Benchmark for C8H8O5 (P-1)

Volume
- calculated, r²SCAN+rVV10: 9.17 Å³/atom
- expt.: 9.77 Å³/atom (100 K, diffraction)